Simulation summary

## MnHfO3 [R-3], on the lattice of MnPtO3
vdW-DF2 results
largest spin moment on one atom: 4.450 μB

## La2O2Se [I4/mmm], +1% biaxial strain in the (001) plane
PBEsol results
volume: 20.2 Å³ per atom
measured: unstrained La2O2Se (P-3m1): volume = 20.44 Å³/atom (diffraction)

## La2InGe [Fm-3m]
PBEsol results
calculated band gap: 0.00 eV

## InGa6P4Sb3 [Cm]
r2SCAN+D3(BJ)-ATM results
hole mass (harmonic mean over directions): 0.147 m_e

## NaLiBF5 [C2/c]
r2SCAN results
calculated band gap: 8.04 eV

## Ge2Si2C [R3m]
PBEsol results
formation energy: 0.37 eV per atom

## ScZrIr2 [P4/mmm]
LDA results
volume: 16.4 Å³ per atom

## YAuOSe [Cmme]
HSE06 results
remark: doubtful
hole mass (harmonic mean over directions): 0.299 m_e

## YLuVAsO8 [I-4m2]
r2SCAN results
volume: 12.9 Å³ per atom

## Na2CdSTe [P3m1]
MACE-MPA-0 (machine-learned potential) results
shear modulus (Hill average): 11.40 GPa
Young's modulus (Hill average): 29.54 GPa
elastic constant C11: 49.47 GPa
elastic constant C12: 25.48 GPa
elastic constant C13: 12.54 GPa
elastic constant C33: 29.51 GPa

## LiSnBr3 [P21/m]
r2SCAN results
shortest distance from Br to its first shell of neighbours: 2.531 Å
longest distance from Br to its first shell of neighbours: 3.082 Å

## Sr3MgO [Pm-3m]
r2SCAN+D3(BJ) results
density of states within about 0.2 eV of the Fermi level: 0.700 states/eV per atom

## La3AlO [Pm-3m]
PET-OMAD-S (machine-learned potential) results
remark: without LO-TO splitting
highest zone-center phonon: 304 cm⁻¹

## YZrIr2Al [I-4m2]
PBEsol results
lowest optical phonon at the zone centre (negative if imaginary): 88.05 cm⁻¹

## CuAgP [F-43m]
PBEsol results
volume: 15.6 Å³ per atom

## VSi2 [Fddd]
PBEsol results
phonon-limited resistivity at 300 K: 24.0 μΩ cm
measured: VSi2 (hexagonal, P6222): resistivity = 66 μΩ cm

## Ba6HfO8 [Fm-3m], at 1 GPa
HSE06 results
calculated band gap: 3.86 eV

## GeH3Cl [Cmc21]
rVV10 results
lowest optical phonon at the zone centre (negative if imaginary): 52.40 cm⁻¹

## RhPt2 [P-3m1]
PET-OMAD-S (machine-learned potential) results
bulk modulus: 268 GPa

## RbNa2CuO2 [I4/mmm]
HSE06 results
calculated band gap: 3.34 eV

## Ti2Co [I4/mcm], on the lattice of Zr2Co
PBEsol results
remark: without LO-TO splitting
highest zone-center phonon: 217 cm⁻¹

## Mo3TiC2Sn2 [P3m1]
PBEsol results
elastic constant C44: 73.36 GPa
Poisson's ratio (Hill average): 0.323
longitudinal speed of sound in a polycrystal: 5.725 km/s
transverse speed of sound in a polycrystal: 2.928 km/s
elastic Debye temperature: 401.0 K

## CsTiO6I [P312]
MACE-MPA-0 (machine-learned potential) results
volume: 18.5 Å³ per atom

## Rb2TlI3 [Immm], -0.75% biaxial strain in the (001) plane
HISS+SOC results
calculated band gap: 3.76 eV